Simulation summary

| compound | space group | theory | remark | result | experiment |
|---|---|---|---|---|---|
| K₃LuCl₆ | P2₁/c, monoclinic | PBE | - | mass density 2.73 g/cc; E_hull (compound itself excluded from the hull) 15 meV/atom; cohesive energy Ec 3.68 eV atom⁻¹ | - |
| BaZnSb₂ | I4/mmm, tetragonal | optB86b-vdW | - | V/N 29.6 Å^3/atom | - |
| Li₃CoMnO₅ | C2/m, monoclinic | r2SCAN+U | the magnetic order is undecided | largest site-resolved magnetic moment 2.61 μB; Js 0.00 T; energy gain of the FM state over the most stable alternative spin configuration 0.0 meV per magnetic atom | - |
| CuTaS₃ | Pnma, orthorhombic | HSE06 | - | calculated E_gap 1.26 eV | band gap 1.24 eV (photoluminescence) |
| NaGd₃F₁₀ | R3, rhombohedral | PBE | - | magnetization M 0.50 μB/atom | - |
| KIr₂Cd₃In₆ | P6/mmm, hexagonal | r²SCAN | - | magnetization M 0.00 μB/atom | - |
| SnS | P4/nmm | rev-vdW-DF2 | - | magnetization M 0.00 μB/atom | - |
| Ba3Al2Ge3 | P-62m | r²SCAN | - | ΔHf -0.57 eV atom⁻¹ | - |
| CoO2 | I-42d | r2SCAN+U | - | magnetization M 0.00 μB/atom | - |
| SrGa₂Te₄ | I422, tetragonal | r2SCAN+rVV10 | - | ΔHf -0.86 eV atom⁻¹ | - |
| Ta₂CoC₂ | Immm, orthorhombic | r²SCAN | - | ΔHf -0.03 eV atom⁻¹ | - |
| YRu2 | P63/mmc | r²SCAN | - | abs(P(EF)) 11 % | - |
| KAsTeO₆ | P312, trigonal | r2SCANh | - | calculated direct gap Eg^dir 5.04 eV; calculated band gap with SOC 4.84 eV; mass density 4.30 g/cc; E_hull (compound itself excluded from the hull) -64 meV/atom | - |
| Cs₂Ni₃Sn₇ | P6/mmm, hexagonal | r²SCAN | - | ΔHf -0.19 eV atom⁻¹ | - |
| AgAsS₂ | P2₁, monoclinic | PBE | - | ΔHf -0.09 eV atom⁻¹ | - |
| CaLu₂O₄ | Cmcm, orthorhombic | PBE | - | ΔHf -3.31 eV atom⁻¹ | - |
| RbMn₂HTe₂ | P4/mmm, tetragonal | r2SCAN+rVV10 | - | magnetization M 0.00 μB/atom | - |
| LiTi₂V₂O₆ | C2/m, monoclinic | r²SCAN | - | calculated E_gap 0.49 eV | - |
| potassium tetraselenoantimonate | I-43m, cubic | r2SCAN+rVV10 | - | mass density 3.70 g/cc; E_hull (compound itself excluded from the hull) -29 meV/atom; cohesive energy Ec 3.07 eV atom⁻¹ | - |
| nitrosyl iodide | Pmc2₁, orthorhombic | r2SCAN+D4 | - | ΔHf 0.28 eV atom⁻¹ | - |
| CdPdCl₆ | R-3, rhombohedral | r2SCAN+rVV10 | - | calculated E_gap 1.16 eV | - |
| RbZnAs | P63/mmc | PBE | - | V/N 29.4 Å^3/atom | - |
| beryllium metaphosphate | C2/c, monoclinic | r2SCAN+rVV10 | - | ΔHf -2.49 eV atom⁻¹ | - |
| Zr₃Co | Cmcm, orthorhombic | r²SCAN | - | V/N 19.9 Å^3/atom | volume 19.83 Å³/atom (diffraction) |